First-principles data

[r2SCAN] InSnO3 (P-31m), biaxially strained by -2.4% in the (0001) plane: average volume per atom = 16.8 A^3/atom
[HSE06] Hg2SeTe (Pmmn): electronic DOS in a window of about ±0.2 eV centered on the Fermi energy = 0.368 states/eV per atom
[MACE-MPA-0 (machine-learned potential)] Nb3Mo2Cu (Cmmm): bulk modulus B = 187 GPa
[HSE06] U2RuGa8 (P4/mmm), +2.4% uniaxial strain along [001], other dimensions held (remark: not the ground state): electronic DOS in a window of about ±0.4 eV centered on the Fermi energy = 0.317 states/eV per atom, spin polarisation of the electronic states near the Fermi level = -4.17 %
[HSE06] VRe (P2_1/m) (remark: doubtful: it includes the strain energy of another functional's geometry): relative energy vs. the Imma polymorph = 72.81 meV per atom
[PET-OMat-S (machine-learned potential)] Mg2Ni (I4/mcm): isotropic shear modulus μ (Hill approximation) = 28.68 GPa, E_VRH = 74.34 GPa, relative energy vs. the P6222 polymorph = 7.12 meV per atom, Poisson's ratio (Hill) = 0.296, aggregate compressional wave velocity VP = 5.337 km s⁻¹, polycrystalline transverse sound velocity = 2.872 km s⁻¹
[BEEF-vdW] Pd3Hf (Pm-3m): average volume per atom = 16.4 A^3/atom; vs experimental value: Pd3Hf (P63/mmc): volume 15.57 Å³/atom (diffraction)
[PBEsol] TlMgSbBr6 (P312), at 1 GPa: effective mass of electrons = 0.95 m₀
[vdW-DF2] Hg2SiS4 (I-42m): elastic modulus C13 = 36.55 GPa, elastic modulus C33 = 51.64 GPa, elastic modulus C44 = 20.24 GPa, Poisson's ratio (Hill) = 0.355, aggregate compressional wave velocity VP = 3.332 km s⁻¹, polycrystalline transverse sound velocity = 1.579 km s⁻¹
[r2SCAN] ZrMnPd6 (P4/mmm) (remark: without LO-TO splitting): highest-frequency Γ mode without LO–TO splitting = 201 cm^-1
[MS1] MnCo3Al2 (P-3m1): electronic DOS in a window of about ±0.4 eV centered on the Fermi energy = 0.404 states/eV per atom, spin polarisation of the electronic states near the Fermi level = 56.69 %, highest spin magnetic moment among all atomic sites = 2.868 μB
[SG4] PdGe3P4 (I-42m): average volume per atom = 19.6 A^3/atom
[r2SCAN] Cd4ZnSe5 (I-4), -3.6% biaxial strain in the (001) plane, other dimensions held: effective mass of electrons = 0.11 m₀
[evGW0@PBEsol] Zn2HfSe4 (I-42m): calculated energy band gap = 2.64 eV
[r2SCAN] SrYNaSe3 (Cmcm): calculated smallest direct gap = 2.196 eV
[PET-MAD-S 1.6 (machine-learned potential)] SnGe2STe2 (P-3m1): bulk modulus B = 49 GPa
[r2SCAN] LiNbCoAl (F-43m), ε = -2.4% along [110], all other strain components zero: energy at which optical absorption first reaches 10 per micrometre = 1.430 eV, optical reflectivity at a wavelength of 589 nm = 66.76 %, refractive index at a wavelength of 589 nm = 7.181, absorption index k at 589 nm = 4.414, refractive index at a wavelength of 193 nm = 1.862, absorption index k at 193 nm = 1.849
[optPBE-vdW] SbCl5 (P21/c): effective mass of electrons = 0.94 m₀
[vdW-DF-C09] BaMgSn2O6 (R3) (remark: doubtful: it includes the strain energy of another functional's geometry): E_f = -2.27 eV atom⁻¹
[r2SCAN] In5GaSb6 (P3m1), at 6 gigapascals: calculated energy band gap = 0.00 eV
[r2SCAN] HfV2In (P4/mmm) (remark: not the ground state; doubtful): elastic modulus C44 = 88.35 GPa
[r2SCAN] iron monoboride (P-6m2): average volume per atom = 8.0 A^3/atom; vs experimental value: FeB (Pnma): volume 8.23 Å³/atom (300 K, diffraction)
[HSE06+D3(BJ)] GaAlSe3 (Cmc21), +2.4% biaxial strain in the (010) plane: calculated energy band gap = 2.31 eV
[PBEsol] Mg3Zn3Se2Te4 (P3m1): ρ = 4.587 g/cm^3, average distance from each atom to its closest neighbor = 2.595 Å, a-axis lattice constant = 4.304 Å, lattice constant c = 21.16 Å, mean distance d_avg of the 4 nearest atoms from the Zn site = 2.622 Å